Computed values

Crystal & Symmetry & System & Theory & Remark & Result & measured \\
\hline
Pb₂MgGe₂S₅ & No. 160 & - & DFT-PBEsol & without LO-TO splitting & highest zone-center phonon 289 cm-1 & - \\
tetragonal potassium azide & - & - & PET-MAD-S 1.6 (machine-learned potential) & - & volume 16.4 Å³/atom & volume = 16.62 Å³/atom (diffraction) \\
VAu4 & I4/mmm & -1.5% biaxial strain in the (001) plane & r2SCAN-L & - & density of states within about 0.2 eV of the Fermi level 0.657 states/eV per atom; energy relative to the unstrained cell 2.932 meV/atom; mean in-plane stress, positive in tension -1.721 GPa & - \\
YNa₂SbTe₄ & No. 10 & - & MS-B86bl & doubtful & electron effective mass 0.19 m_e & - \\
Zn₃Mg₃SeTe₅ & No. 156 & - & DFT-r2SCAN & without LO-TO splitting & highest zone-center phonon 317 cm-1 & - \\
InHgPSe & No. 160 & - & PET-OMAD-S (machine-learned potential) & - & bulk modulus 56 GPa & - \\
Au₂Rb₅CsBr₄ & No. 12 & - & HISS+SOC & doubtful: it includes the strain energy of another functional's geometry & energy of mixing from Rb3AuBr2 and Cs3AuBr2 in the Immm structure 2.100 meV/atom & - \\
PbSnCl₄ & No. 2 & - & DFT-PBEsol & - & calculated band gap 2.73 eV & - \\
In₃P₂Sb & No. 44 & - & r2SCAN+SOC & - & calculated band gap 0.26 eV & - \\
Al₄Ni₂TaTi & No. 25 & -3% strain applied along the [001] axis & DFT-HSE06 & - & volume 14.1 Å³/atom & - \\
SnSc₂N & No. 166 & - & SevenNet-0 (machine-learned potential) & - & lowest optical phonon at the zone centre (negative if imaginary) 82.20 cm⁻¹ & - \\
trigonal selenium & - & - & r2SCAN+rVV10 & - & calculated smallest direct gap 1.209 eV & smallest direct gap = 1.95 eV (at an unstated temperature) \\
In2GaAlP4 & R3m & - & DFT-PBEsol & without LO-TO splitting & highest zone-center phonon 437 cm-1 & - \\
Al₂GaIn₂N₅ & No. 119 & - & DFT-r2SCAN & - & volume 12.5 Å³/atom & - \\
SnPb₄S₄Se & No. 166 & - & DFT-HSE06 & - & volume 26.7 Å³/atom & - \\
4H-germanium & No. 194 & +2.4% (112̄0) biaxial strain & Tersoff (force field) & - & energy relative to the unstrained cell 13.52 meV/atom; mean in-plane stress, positive in tension 3.820 GPa & - \\
hexagonal Pd₂Ge & No. 189 & shear strain of +5.4% between the [0001] and [112̄0] directions & DFT-PBEsol & without LO-TO splitting & highest zone-center phonon 260 cm-1 & - \\
BiSeI & Cmc21 & - & PET-MAD-S 1.6+D3(BJ) (machine-learned potential) & - & volume 34.2 Å³/atom & BiSeI (Pnma): volume = 32.34 Å³/atom (293 K, diffraction) \\
BaZnSn & C2/m & - & optB88-vdW & doubtful: it includes the strain energy of another functional's geometry & formation energy -0.54 eV/atom & - \\
TeAsBr & P3m1 & - & r2SCAN+D3(BJ) & - & hole mass (harmonic mean over directions) 0.651 m_e & - \\
Zn₂MgP₂ & No. 164 & - & DFT-r2SCAN & - & calculated smallest direct gap 1.726 eV & - \\
InGa3Al2N6 & Cm & - & DFT-PBEsol & - & bulk modulus 181 GPa & - \\
Al₃Pt & No. 63 & - & DFT-PBEsol & - & calculated band gap 0.00 eV & - \\
Ag₂Na₂SeTe & No. 187 & - & PET-OMAD-S (machine-learned potential) & - & formation energy -0.50 eV/atom & - \\